Calculations on the (100) surface of AlIn₄AsSb₄ (Imm2) (film 9.0 angstroms in thickness) with vdW-DF2 yield an ionisation energy of 4.88 eV.
Calculations on the (001) surface of GeO₂ (C2/m) (film 19.6 angstroms in thickness) with r2SCAN+rVV10 (remark: doubtful: the cell isn't fully relaxed) yield an ionisation energy of 8.67 eV.
With HSE06 hybrid DFT, we obtain for the (110) surface of ordered InSe₀.₅S₀.₅ (Pmn2₁) (film 11.4 angstroms in thickness) an ionisation energy of 6.00 eV.
With WC, we obtain for the (110) surface of SnPbO₃ (C2/m) (film 12.7 angstroms in thickness) an ionisation energy of 5.29 eV.
With DFT (PBEsol), we obtain for the (100) surface of ordered Hg₀.₅Zn₀.₅Se (Pna2₁) (film 14.3 angstroms in thickness) an ionisation energy of 5.46 eV.
With HSE06 hybrid DFT, we obtain for the (112̄0) surface of AlGa₃PSb₃ (P3m1) (film 6.3 angstroms in thickness) an ionisation energy of 5.39 eV.
Measurements on CaZn2P2 (P-3m1) find an ionisation energy of 5 eV (powder, photoelectron yield spectroscopy). Calculations on the (10-11) surface of CaZn2P2 (P-3m1) (12.3 Å film) with r2SCAN meta-GGA yield an ionisation energy of 5.03 eV.
With LDA+U, we obtain for a 2D sheet of MnS₂O₆F₂ (P3̄) (N = 2 layers) an ionisation energy of 7.08 eV.
With DFT (PBEsol), we obtain for the (101̄0) surface of TlBaSb (P6₃mc) (film 4.2 angstroms in thickness) an ionisation energy of 3.62 eV.
Calculations on a substitutional antimony impurity at the sulfur site (site 1 of 2) in a sheet of ZrS₂Br₂ (doped with 25% antimony) with WC (remark: doubtful) yield an ionisation energy of 5.39 eV.
Calculations on the (100) surface of Zn₂Hg₂CdTe₅ (I4̄m2) (film 4.5 angstroms in thickness) with DFT-LDA yield an ionisation energy of 5.28 eV.
Calculations on the (112̄0) surface of KHS (R3m) (film 7.4 angstroms in thickness) with DFT-LDA yield an ionisation energy of 4.95 eV.
With HSE06+D3, we obtain for a sheet of BiInSb2Se6 (Cm) (1 layer) (remark: doubtful) an ionisation energy of 5.78 eV.
Calculations on the (11-20) surface of Li4BaAs2 (R-3m) (11.1 Å film) with rev-vdW-DF2 yield an ionisation energy of 3.85 eV.
With DFT (PBEsol), we obtain for the (001) surface of MoAl₂O₆ (P4₂/mnm) (film 4.3 angstroms in thickness) an ionisation energy of 5.79 eV.
With HSEsol, we obtain for the (010) surface of NiMnLa₂O₆ (P2₁/c) (film 10.8 angstroms in thickness) an ionisation energy of 6.49 eV.
Calculations on the (10-11) surface of ZrBr2 (R-3) (14.5 Å film) with r2SCAN meta-GGA yield an ionisation energy of 4.84 eV.
Calculations on the (010) surface of In₃ScY₂Se₆ (C2/m) (film 6.0 angstroms in thickness) with HSE06 hybrid DFT yield an ionisation energy of 4.04 eV.
With HSE06 hybrid DFT, we obtain for the (110) surface of ReNaF₆ (Fm3̄m) (film 8.9 angstroms in thickness) an ionisation energy of 7.31 eV.
Calculations on the (100) surface of Ag₂Cs₃Cl₃Br₂ (I4/mmm) (film 10.2 angstroms in thickness) with HSE06 hybrid DFT yield an ionisation energy of 5.80 eV.
With r2SCAN meta-GGA, we obtain for the (100) surface of In₂TeS₄ (I4/m) (film 14.5 angstroms in thickness) an ionisation energy of 6.31 eV.
Calculations on the (100) surface of ordered GaP₀.₂As₀.₈ (I4̄m2) (film 6.0 angstroms in thickness) with r2SCAN+D3(BJ) yield an ionisation energy of 5.27 eV.
With HSE06 hybrid DFT, we obtain for the (010) surface of ordered K₀.₅Na₀.₅C (Pnma) (film 8.2 angstroms in thickness) an ionisation energy of 5.46 eV.
With mBEEF, we obtain for the (101̄0) surface of AuRb₂Cl (R3̄m) (film 5.4 angstroms in thickness) an ionisation energy of 4.74 eV.